NaLiYb2F8 (Cmcm): calculated and measured properties

### Volume
| source | value | notes |
|---|---|---|
| r2SCAN | 12.22 Å³/atom | calculated |
| lab | 12.33 Å³/atom | diffraction |